Calculated properties

Crystal	Symmetry	Theory	Volume [Å³/atom]	experimental value
monoclinic SnNa3Ge2P3	Cm	DFT (r2SCAN)	23.2	-
cubic ScTb3S6	Ia-3	DFT (r2SCAN)	24.7	-
tetragonal Ru15Ti9Ge8	P42/nnm	DFT (r2SCAN)	13.9	-
ZrSi2-type TiGe2	-	DFT (r2SCAN)	16.1	TiGe2 (Fddd): volume = 15.97 Å³/atom (diffraction)
tetragonal RuNi8	I4/mmm	DFT (r2SCAN)	11.0	-
Ni20Pt4Ge22BAs	P1	DFT (r2SCAN)	13.7	-
hexagonal diamond Si	-	DFT (r2SCAN)	20.2	Si (Fd-3m): volume = 20.02 Å³/atom (298 K, diffraction)
hexagonal Co3Th	P63/mmc	DFT (r2SCAN)	15.3	-
tetragonal BiPt3Mg2	P4/nmm	DFT (r2SCAN)	18.8	-
tetragonal Ta40ScSb8Se8	P4/mmm	DFT (r2SCAN)	21.3	-
tetragonal CdCu2SiTe4	I-4	hybrid DFT (HSE06)	28.4	-
rhombohedral BiRu4Zr3	R-3m	r2SCAN+rVV10	17.4	-
tetragonal ZnCd2CuS4	I-42m	r2SCANh	21.8	-
InO(NO3)	P21/c	rev-vdW-DF2	13.0	-
rhombohedral Ni16Lu3Ca3Ge7	R3m	DFT (r2SCAN)	14.2	-
tetragonal Fe4B6O13	I-42m	r2SCAN+U+rVV10	9.2	-